Lattice constant c, by material and method

YPd2Al (P63/mmc)
- calculated, r2SCAN: 9.142 Å
- expt.: 9.105 Å (single crystal, single-crystal X-ray diffraction)

β-SrCN2 (R-3m)
- calculated, HSE06: 15.06 Å
- calculated, PBE+D3: 15.15 Å
- calculated, PBE0: 15.05 Å
- calculated, PBEsol: 15.07 Å
- calculated, SCAN: 15.09 Å
- calculated, r2SCAN+D3: 15.1 Å
- calculated, r2SCAN: 15.13 Å
- calculated, LDA: 14.96 Å
- expt.: 15.028 Å (293 K, diffraction)

KLi6BiO6 (R-3m)
- calculated, PBE: 7.378 Å
- calculated, r2SCAN: 7.284 Å
- expt.: 7.294 Å (293 K, diffraction)

HfV2Ga4 (I4/mmm)
- calculated, r2SCAN: 5.148 Å
- expt.: 5.2 Å (experimental value quoted from Grin et al.)
- expt.: 5.19 Å

Ba2ThS6 (P42/nmc)
- calculated, HSE06: 16.14 Å
- expt.: 15.986 Å (100 K, diffraction)

GdPt2Si2 (P4/nmm)
- calculated, PBEsol: 9.792 Å
- calculated, PBE+U: 9.839 Å
- expt.: 9.813 Å (diffraction)

Sr2Cu2CoO2Se2 (I4/mmm)
- calculated, PBEsol: 19.15 Å
- expt.: 18.357 Å (powder X-ray diffraction)

Hf2Si (I4/mcm)
- calculated, LDA: 5.111 Å
- calculated, r2SCAN: 5.169 Å
- calculated, PBEsol: 5.147 Å
- expt.: 5.21 Å (powder)
- expt.: 5.186 Å (Al2Cu type)

YB4 (P4/mbm)
- calculated, RPBE: 4.049 Å
- calculated, r2SCAN+rVV10: 4.011 Å
- calculated, PBE0: 4.008 Å
- calculated, HSE06+D3: 3.967 Å
- calculated, PBEsol: 3.99 Å
- calculated, PBE: 4.021 Å
- calculated, r2SCAN+D3: 4.002 Å
- calculated, LDA: 3.96 Å
- expt.: 4.01 Å (tetragonal D1e)
- expt.: 4.018 Å (UB4 type, 298 K)
- expt.: 4.017 Å
- expt.: 4.04 Å (UB4 type)

tetragonal FeTe (P4/nmm)
- calculated, rev-vdW-DF2: 6.463 Å
- calculated, AM05: 6.408 Å
- calculated, PBEsol: 6.374 Å
- calculated, revPBE+D3: 6.153 Å
- calculated, r2SCAN+rVV10: 6.881 Å
- calculated, MS2: 7.11 Å
- calculated, LDA: 6.062 Å
- calculated, vdW-DF-cx: 6.363 Å
- expt.: 6.28 Å (tetragonal PbO-type, 300 K, powder XRD)
- expt.: 6.292 Å (powder XRD)

L10 TiIr
- calculated, PBEsol: 3.473 Å
- calculated, r2SCAN: 3.488 Å
- expt.: 3.468 Å (tetragonally distorted CsCl type)
- expt.: 3.499 Å (diffraction)

KHF2 (I4/mcm)
- calculated, LDA: 6.507 Å
- expt.: 6.81 Å (tetragonal)
- expt.: 6.801 Å (X-ray diffraction)
- expt.: 6.82 Å (F5_2 type)
- expt.: 6.824 Å (tetragonal)